alpha-lithium gallium oxide; r2SCAN, harmonic; frequency of the lowest-lying optic mode at the Brillouin-zone centre (r²SCAN, imaginary taken as negative): 213 cm⁻¹; max. phonon frequency at q = 0 (r2SCAN, without NAC): 593 cm⁻¹; softest cell-doubling zone-boundary phonon in r2SCAN (imaginary frequencies given as negative): 76 cm⁻¹; largest-magnitude imaginary frequency in the r2SCAN phonon spectrum (shown as negative, 0 if none): 0 cm⁻¹; maximum phonon frequency (r2SCAN): 681 cm⁻¹; avg. phonon freq. (DFT, r2SCAN): 371 cm⁻¹
SrPdH3 (Pm-3m), at: R; r2SCAN, harmonic; frequency of the lowest-lying optic mode at the Brillouin-zone centre (r²SCAN, imaginary taken as negative): 130 cm⁻¹; max. phonon frequency at q = 0 (r2SCAN, without NAC): 1034 cm⁻¹; softest cell-doubling zone-boundary phonon in r2SCAN (imaginary frequencies given as negative): 93 cm⁻¹; largest-magnitude imaginary frequency in the r2SCAN phonon spectrum (shown as negative, 0 if none): 0 cm⁻¹; maximum phonon frequency (r2SCAN): 1057 cm⁻¹; avg. phonon freq. (DFT, r2SCAN): 543 cm⁻¹
rock-salt nickel monoxide; harmonic phonons (r2SCAN, with PBE+U's Born charges); frequency of the lowest-lying optic mode at the Brillouin-zone centre (r²SCAN, imaginary taken as negative): 369 cm⁻¹; max. phonon frequency at q = 0 (r2SCAN, without NAC): 393 cm⁻¹; softest cell-doubling zone-boundary phonon in r2SCAN (imaginary frequencies given as negative): 179 cm⁻¹; largest-magnitude imaginary frequency in the r2SCAN phonon spectrum (shown as negative, 0 if none): 0 cm⁻¹; maximum phonon frequency (r2SCAN): 590 cm⁻¹; avg. phonon freq. (DFT, r2SCAN): 316 cm⁻¹; vs measured: highest zone-centre phonon = 399 cm⁻¹ (at room temperature, by infrared reflectivity, on a single crystal)
YNiH4 (Cmcm), element: Ni; r2SCAN, harmonic; frequency of the lowest-lying optic mode at the Brillouin-zone centre (r²SCAN, imaginary taken as negative): 76 cm⁻¹; max. phonon frequency at q = 0 (r2SCAN, without NAC): 1793 cm⁻¹; softest cell-doubling zone-boundary phonon in r2SCAN (imaginary frequencies given as negative): 55 cm⁻¹; largest-magnitude imaginary frequency in the r2SCAN phonon spectrum (shown as negative, 0 if none): 0 cm⁻¹; maximum phonon frequency (r2SCAN): 1807 cm⁻¹; avg. phonon freq. (DFT, r2SCAN): 735 cm⁻¹
Hf2TcIn (P4/mmm); r2SCAN, harmonic; frequency of the lowest-lying optic mode at the Brillouin-zone centre (r²SCAN, imaginary taken as negative): 92 cm⁻¹; max. phonon frequency at q = 0 (r2SCAN, without NAC): 176 cm⁻¹; softest cell-doubling zone-boundary phonon in r2SCAN (imaginary frequencies given as negative): 54 cm⁻¹; largest-magnitude imaginary frequency in the r2SCAN phonon spectrum (shown as negative, 0 if none): 0 cm⁻¹; maximum phonon frequency (r2SCAN): 227 cm⁻¹; avg. phonon freq. (DFT, r2SCAN): 136 cm⁻¹
tetragonal lutetium iridium beryllium boride (LuIr₂BeB) (I4mm), element: Ir; r2SCAN, harmonic; frequency of the lowest-lying optic mode at the Brillouin-zone centre (r²SCAN, imaginary taken as negative): 100 cm⁻¹; max. phonon frequency at q = 0 (r2SCAN, without NAC): 553 cm⁻¹; softest cell-doubling zone-boundary phonon in r2SCAN (imaginary frequencies given as negative): 60 cm⁻¹; largest-magnitude imaginary frequency in the r2SCAN phonon spectrum (shown as negative, 0 if none): 0 cm⁻¹; maximum phonon frequency (r2SCAN): 583 cm⁻¹; avg. phonon freq. (DFT, r2SCAN): 273 cm⁻¹
orthorhombic Li-Ca-Pd compound LiCa₂Pd₂ (Immm), element: Li; r2SCAN, harmonic; frequency of the lowest-lying optic mode at the Brillouin-zone centre (r²SCAN, imaginary taken as negative): 98 cm⁻¹; max. phonon frequency at q = 0 (r2SCAN, without NAC): 386 cm⁻¹; softest cell-doubling zone-boundary phonon in r2SCAN (imaginary frequencies given as negative): 57 cm⁻¹; largest-magnitude imaginary frequency in the r2SCAN phonon spectrum (shown as negative, 0 if none): 0 cm⁻¹; maximum phonon frequency (r2SCAN): 394 cm⁻¹; avg. phonon freq. (DFT, r2SCAN): 163 cm⁻¹
trigonal magnesium beryllium nitride (MgBe₂N₂) (P3̄m1); r2SCAN, harmonic; frequency of the lowest-lying optic mode at the Brillouin-zone centre (r²SCAN, imaginary taken as negative): 329 cm⁻¹; max. phonon frequency at q = 0 (r2SCAN, without NAC): 812 cm⁻¹; softest cell-doubling zone-boundary phonon in r2SCAN (imaginary frequencies given as negative): 216 cm⁻¹; largest-magnitude imaginary frequency in the r2SCAN phonon spectrum (shown as negative, 0 if none): 0 cm⁻¹; maximum phonon frequency (r2SCAN): 980 cm⁻¹; avg. phonon freq. (DFT, r2SCAN): 562 cm⁻¹
wurtzite InP (P63mc); r2SCAN, harmonic; frequency of the lowest-lying optic mode at the Brillouin-zone centre (r²SCAN, imaginary taken as negative): 54 cm⁻¹; max. phonon frequency at q = 0 (r2SCAN, without NAC): 332 cm⁻¹; softest cell-doubling zone-boundary phonon in r2SCAN (imaginary frequencies given as negative): 46 cm⁻¹; largest-magnitude imaginary frequency in the r2SCAN phonon spectrum (shown as negative, 0 if none): 0 cm⁻¹; maximum phonon frequency (r2SCAN): 341 cm⁻¹; avg. phonon freq. (DFT, r2SCAN): 205 cm⁻¹; vs measured: InP (zincblende, F-43m): highest zone-centre phonon = 308.2 cm⁻¹ (4.2 K, quoted from earlier work)
Ir2ZnAl (Fm-3m), element: Zn; r2SCAN, harmonic; frequency of the lowest-lying optic mode at the Brillouin-zone centre (r²SCAN, imaginary taken as negative): 156 cm⁻¹; max. phonon frequency at q = 0 (r2SCAN, without NAC): 319 cm⁻¹; softest cell-doubling zone-boundary phonon in r2SCAN (imaginary frequencies given as negative): 95 cm⁻¹; largest-magnitude imaginary frequency in the r2SCAN phonon spectrum (shown as negative, 0 if none): 0 cm⁻¹; maximum phonon frequency (r2SCAN): 358 cm⁻¹; avg. phonon freq. (DFT, r2SCAN): 195 cm⁻¹
3R-copper indium oxide; r2SCAN, harmonic; frequency of the lowest-lying optic mode at the Brillouin-zone centre (r²SCAN, imaginary taken as negative): 128 cm⁻¹; max. phonon frequency at q = 0 (r2SCAN, without NAC): 671 cm⁻¹; softest cell-doubling zone-boundary phonon in r2SCAN (imaginary frequencies given as negative): 38 cm⁻¹; largest-magnitude imaginary frequency in the r2SCAN phonon spectrum (shown as negative, 0 if none): 0 cm⁻¹; maximum phonon frequency (r2SCAN): 723 cm⁻¹; avg. phonon freq. (DFT, r2SCAN): 312 cm⁻¹; vs measured: highest zone-centre phonon = 678 cm⁻¹ (3-layer polytype, powder, Raman)
Li8Ca3MgF16 (P4/nmm); r2SCAN, harmonic; frequency of the lowest-lying optic mode at the Brillouin-zone centre (r²SCAN, imaginary taken as negative): 33 cm⁻¹; max. phonon frequency at q = 0 (r2SCAN, without NAC): 623 cm⁻¹; softest cell-doubling zone-boundary phonon in r2SCAN (imaginary frequencies given as negative): 18 cm⁻¹; largest-magnitude imaginary frequency in the r2SCAN phonon spectrum (shown as negative, 0 if none): 0 cm⁻¹; maximum phonon frequency (r2SCAN): 655 cm⁻¹; avg. phonon freq. (DFT, r2SCAN): 308 cm⁻¹